DFT results

With vdW-DF-cx, we obtain for rhombohedral LaFeO3 (space group R-3c) a magnetization M of 0.58 μB per atom. Experiment gives LaFeO3 (orthorhombic perovskite, Pnma) a saturation moment per atom of 0.0088 μB (single crystal, in a saturating field, weak ferromagnetic moment of canted antiferromagnet, bulk).
Calculations on Ni4N (space group Pm-3m) (-1.2% biaxial strain in the (001) plane) with DFT-r2SCAN (remark: doubtful: the cells may be in different spin or electronic states, so their differences needn't come from the stated change) yield a magnetization M of 0.37 μB per atom.
Calculations on ErBa₂PO₆ (space group Fm3̄m) with DFT-PBEsol yield a magnetization M of 0.30 μB per atom.
Calculations on NiCoIr₂ (space group C2/m) (uniaxially strained by +1.5% along [100]) with N12 yield a magnetization M of 0.53 μB per atom.
Calculations on Pt₃V (space group Fmmm) with DFT-PBEsol yield a magnetization M of 0.12 μB per atom. When Pt3V (Pm-3m) is measured, the saturation moment per atom is 0.025 μB (4.2 K, high-field magnetization to 150 kOe).
With r2SCAN+SOC, we obtain for SmYO2Br2 (space group Imma) a magnetization M of 0.83 μB per atom.
Calculations on AuCoSr₄ (space group P4/mmm) with DFT-r2SCAN yield a magnetization M of 0.26 μB per atom.
With DFT-HSE06, we obtain for Na3Eu2BiS6 (space group C2/m) a magnetization M of 1.00 μB per atom.
With DFT (LDA), we obtain for rutile VO2 (space group P42/mnm) (+2% uniaxial strain along [110]) a magnetization M of 0.30 μB per atom.
Calculations on MoSrF₆ (space group P312) (under biaxial strain of +1.6% in the (112̄0) plane, other dimensions fixed) with DFT-HSE06 yield a magnetization M of 0.25 μB per atom.
Calculations on AlNbMn (space group P6₃/mmc) (in the unit cell of TiNbAl) with DFT-HSE06 yield a magnetization M of 0.91 μB per atom.
Calculations on cubic FeCaO₃ (space group Pm3̄m) (in the unit cell of SrFeO₃) with DFT (LDA) yield a magnetization M of 0.68 μB per atom.
Calculations on β-Co2As2O7 (space group C2/m) (at 10 GPa) with mBJ yield a magnetization M of 0.55 μB per atom.
With PBEsol+SOC, we obtain for InFe₂Ge (space group Fm3̄m) (remark: not the ground state) a magnetization M of 0.76 μB per atom.
With DFT-HSE06, we obtain for NiEuGe₃ (space group I4mm) a magnetization M of 1.39 μB per atom. Experimentally, it has a saturation moment per atom of 1.4 μB (BaNiSn3-type tetragonal, single crystal, in a saturating field, 1.8 K, single-crystal magnetisation).
With PBEsol+U, we obtain for Tl₂RbGd₃S₆ (space group C2/m) a magnetization M of 1.75 μB per atom.